Calculated properties

Formula	Symmetry	System	Method	Remark	Result	measured
fluorite-type SrCl2	Fm-3m	-	DFT-r2SCAN	-	energy relative to the Pnnm structure -48.92 meV/atom	-
ScInAl$_{2}$N$_{4}$ (scandium indium aluminum nitride)	Imma	Imma ordering, 62% unlike pairs	DFT-PBEsol	-	volume 10.2 Å³/atom	-
LiVF$_{3}$ (lithium vanadium fluoride)	R-3	-	DFT-PBEsol	-	calculated smallest direct gap 2.054 eV	-
Co$_{2}$PtNiSi$_{4}$ (cobalt platinum nickel silicide)	Pm	+2.4% axial strain along [010] at fixed cross-section	GFN1-xTB (tight binding)	doubtful: it relaxed to a cell whose proportions differ from the given one's by over 8%	energy relative to the unstrained cell 4.307 meV/atom; uniaxial stress, positive in tension 3.734 GPa	-
Au2CuSn3	C2/m	-	BLYP	-	lowest optical phonon at the zone centre (negative if imaginary) 31.84 cm⁻¹	-
CsLiH$_{4}$SO$_{5}$	Cm	+3% biaxial strain parallel to (001), zero out-of-plane strain	DFT-PBE	without LO-TO splitting	top optical phonon 3295 cm-1	-
zirconium orthosilicate (ZrSiO$_{4}$)	Pmc2$_{1}$	-	SevenNet-0 (machine-learned potential)	-	volume 17.9 Å³/atom	ZrSiO4 (I41/amd): volume 10.90 Å³/atom (diffraction)
Ru2CoNiSi8	P2/m	-	PET-OMat-S (machine-learned potential)	-	volume 14.2 Å³/atom	-
GeS	Fm-3m	-	optB88-vdW	doubtful: it includes the strain energy of another functional's geometry	energy of formation -0.38 eV/atom	GeS (orthorhombic, Pnma): formation enthalpy -69 kJ/mol
Hg4Zn4S5Se3	Cm	+2% uniaxial strain along [100]	MACE-MPA-0 (machine-learned potential)	-	volume 24.9 Å³/atom	-
TiNbO$_{4}$ (titanium niobium oxide)	Cmmm	biaxially strained by -1% in the (100) plane	DFT-PBEsol	-	lattice constant a 6.647 Å; lattice constant b 6.693 Å; lattice constant c 2.924 Å; density 5.228 g/cm³; mean distance to the nearest neighbour 1.968 Å; shortest distance from Ti to its first shell of neighbours 1.956 Å	-
LuInAl$_{2}$O$_{6}$ (lutetium indium aluminum oxide)	Cm	-	DFT-PBE	-	calculated smallest direct gap 3.125 eV	-
YScN$_{2}$ (yttrium scandium nitride)	P4/mmm	-	SevenNet-0 (machine-learned potential)	-	volume 13.3 Å³/atom	-
barium monoxide (BaO)	P4/nmm	-	rev-vdW-DF2	without LO-TO splitting	top optical phonon 310 cm-1	BaO (Fm-3m): highest zone-centre phonon 146 cm⁻¹ (infrared TO mode)
GaAlNP	Pmm2	-	MACE-MPA-0 (machine-learned potential)	-	energy of formation -0.54 eV/atom	-
rocksalt yttrium antimonide	Fm-3m	-	PET-OMAD-S (machine-learned potential)	without LO-TO splitting	top optical phonon 161 cm-1	-
CuCo2AuSn2	P-3m1	-	PET-OMat-S (machine-learned potential)	-	energy of formation 0.07 eV/atom	-
YGaN$_{2}$ (yttrium gallium nitride)	Pmc2$_{1}$	-	DFT-PBEsol	-	calculated smallest direct gap 1.296 eV	-
LuFeBC	P4mm	-	MACE-MPA-0 (machine-learned potential)	without LO-TO splitting	top optical phonon 1053 cm-1	-
AsB$_{3}$	Cm	-	rVV10	-	density 3.428 g/cm³; mean distance to the nearest neighbour 1.760 Å; lattice constant a 8.404 Å; lattice constant b 3.035 Å; β of the conventional cell 105.7 °; mean distance from the B site to its 3 nearest neighbours 1.778 Å	-
intermetallic MnHg$_{2}$Ga$_{2}$	Fmmm	biaxially strained by -2.4% in the (001) plane	DFT-PBEsol	not the ground state	longest distance from Hg to its first shell of neighbours 2.909 Å; strain normal to the (001) plane 1.510 %	-
VTa2NbN4	P3m1	-	DFT (LDA)	-	volume 12.0 Å³/atom	-
Ti3NbSi2C2	Pmmm	at 16 GPa	DFT-PBEsol	-	volume 11.7 Å³/atom	-
intermetallic MnPtGa	P6$_{3}$/mmc	-	DFT-PBE	-	density of states within about 0.2 eV of the Fermi level 0.578 states/eV per atom; spin polarisation near the Fermi level -31.20 %; largest spin moment on one atom 3.293 μB	-